DFT results

* TaW₃Ni₂ (Fmm2): PBEsol+DMFT maximum dynamically screened moment of a d shell in the paramagnetic state 0.090 μB, maximum equal-time d-shell moment 1.094 μB, quasiparticle mass enhancement 1.090
* YCuZn (Cmcm): r2SCAN+SOC ΔEf -0.3 eV atom⁻¹
* AcRhH₆ (R3̄m), (0001) biaxial strain, ε = -3%: PBEsol+SOC E_strain 8.615 meV per atom, average in-plane stress (σxx + σyy)/2 (tensile > 0) -4.724 GPa
* GdAuZn₂Ga (I4̄m2): DFT-PBEsol ΔEf -0.5 eV atom⁻¹
* CaPbTi₂O₆ (Pmm2): optB88-vdW calculated energy band gap 2.4 eV
* CuAlS₂ (P6₃/mmc), uniaxially strained by -1.2% along [112̄0]: GAM (remark: doubtful: the result may have an error that comes from the set-up or the analysis) ε(0) 11 [measured: unstrained CuAlS2 (I-42d): static permittivity 7.78 (average over crystal directions)]
* Zr₅Al₂ (C2/m), under 6 GPa: DFT (LDA) density of electronic states g(E) within roughly 0.2 eV on either side of the Fermi level 0.890 states/eV per atom
* NaSr2TlCl6 (R3): DFT-r2SCAN cell volume per atom 32 Å³/atom
* BaMgOPo (P6₃mc), (0001) biaxial strain, ε = +2%: DFT-PBEsol lowest ω_opt(Γ) (< 0 if imaginary) 38.76 cm^-1
* ordered Sc₀.₅Ga₀.₅N (P3m1), uniaxially strained by -1.5% along [11̄00]: DFT-PBEsol (remark: without LO-TO splitting) maximum zone-center phonon frequency (no LO-TO splitting) 623 cm^-1
* RbIrS2 (R-3m): DFT-r2SCAN cell volume per atom 21 Å³/atom
* Hg₂Te₂Se₃S (Cm), (001) biaxial strain, ε = +1.5%: rVV10 cell volume per atom 29 Å³/atom
* Fr₂PdPtH₄ (Amm2): HISS cell volume per atom 23 Å³/atom
* Mg3Pt2Cu (Cmmm): r2SCAN+rVV10 density of electronic states g(E) within roughly 0.2 eV on either side of the Fermi level 0.318 states/eV per atom
* Sc2S (P4/nmm): DFT-PBEsol ΔEf -1.3 eV atom⁻¹
* Mn2Co3Al (Cmmm): MACE-MPA-0 (machine-learned potential) B0 171 GPa